Simulation summary

Sr$_6$GeO$_8$ (space group Fm$\bar{3}$m, #225) by DFT (PBEsol) → E$_f$ -2.59 eV per atom
Ag2Ga2SeSTe2 (space group C2), -0.5% biaxial strain in the (001) plane by HSE06 hybrid DFT → calculated band gap E$_g$ 1.47 eV
La$_4$YSi$_2$O$_{12}$ (space group Cm, #8) by DFT (PBEsol) (remark: doubtful: the cell and its end members may not have kept one structure) → Y$_5$Si$_2$O$_{12}$–La$_5$Si$_2$O$_{12}$ mixing energy (C2/m endmembers as reference) 3.148 meV/atom
Li$_2$BrClF$_8$ (space group P$\bar{4}$, #81) by DFT-LDA (remark: doubtful) → harmonic mean of the directional hole effective masses 5.230 m₀
Rb4SSe (space group P4/mmm), +1% biaxial strain in the (001) plane, other dimensions held by r2SCAN meta-GGA → static k value 6.0
BiSbV$_2$O$_8$ (space group P2, #3), +4.5% biaxial strain in the (100) plane, other dimensions held by PET-OMat-S (machine-learned potential) → strain-induced change in total energy 8.947 meV/atom, ⟨σ$_∥$⟩ (tension positive) 1.670 GPa
Ba$_5$In (space group P4/mmm, #123) by HSE06 hybrid DFT → E$_f$ -0.15 eV per atom
In$_4$BiSb$_3$S$_4$ (space group P1, #1) by r2SCAN+D3(BJ) → harmonic mean of the directional hole effective masses 0.566 m₀, highest phonon frequency at q = 0 for the cell used in the calculation 290.4 cm^-1, InSbS–InBiS mixing energy (C2/m endmembers as reference) -0.588 meV/atom
2H-WTe$_2$ by HSE12s → calculated band gap E$_g$ 1.15 eV [experiment: WTe2 (Pmn21): band gap = 0.07 eV (nanostructure, 1 layer, micro-focus laser ARPES at 30-40 K)]
monoclinic Cu$_2$SiS$_3$ by r2SCAN meta-GGA (remark: without LO-TO splitting) → ω$_{max}$(Γ) 553 cm^-1
Ca$_2$CuNiGe$_2$ (space group P$\bar{4}$m2, #115) by HISS → bulk modulus 62 GPa
Cs2TeN2 (space group R-3m) by r2SCAN meta-GGA → length of lattice vector a 6.318 Å, cell length c 15.73 Å, density 3.862 g/cm³, mean nearest-neighbor separation 2.576 Å
YRhC$_2$ (space group Amm2, #38), +1% uniaxial strain along [010] by r2SCAN meta-GGA (remark: without LO-TO splitting) → ω$_{max}$(Γ) 1420 cm^-1
HfZr2VN4 (space group P2/m), on the lattice of HfZr2TaN4 by HSE06 hybrid DFT → net magnetization 0.21 μB/atom
Na$_2$HgBrCl$_3$ (space group Amm2, #38) by BEEF-vdW → volume per atom 27.3 A^3/atom
alpha′-Ag$_3$In (space group Pm$\bar{3}$m, #221), +5.4% shear strain between [110] and [001] by DFT (PBEsol) → lowest zone-center optical phonon frequency (negative if imaginary) 91.80 cm^-1
YAgCuSi$_2$ (space group I$\bar{4}$m2, #119) by r2SCAN meta-GGA → volume per atom 17.0 A^3/atom
GaB$_4$As$_4$Sb (space group Imm2, #44), on the lattice of GaB4P4Sb by r2SCAN meta-GGA → lowest zone-center optical phonon frequency (negative if imaginary) 74.43 cm^-1
Li$_2$TeO$_3$ (space group P321, #150) by DFT (PBEsol) (remark: without LO-TO splitting) → ω$_{max}$(Γ) 729 cm^-1
SrZrP$_2$O$_8$ (space group P$\bar{3}$, #147) by DFT (PBEsol) → volume per atom 14.0 A^3/atom
Li$_3$GdAs$_2$ (space group P$\bar{3}$m1, #164) by r2SCAN meta-GGA → net magnetization 1.17 μB/atom
scheelite-type ZrGeO$_4$ by DFT (PBEsol) → elastic stiffness coefficient c$_{44}$ 74.63 GPa, Poisson's ratio (Voigt–Reuss–Hill average) 0.320, v$_L$ (polycrystal) 7.553 km/s, polycrystalline transverse sound velocity 3.886 km/s, elastic Debye temperature θ$_D$ 593.5 K
NbAuPd (space group Cmme, #67) by DFT (PBEsol) (remark: doubtful: it relaxed to a cell whose proportions differ from the given one's by over 8%) → lowest zone-center optical phonon frequency (negative if imaginary) 53.68 cm^-1
RbKLi2Se2 (space group P4mm) by vdW-DF-C09 → volume per atom 24.8 A^3/atom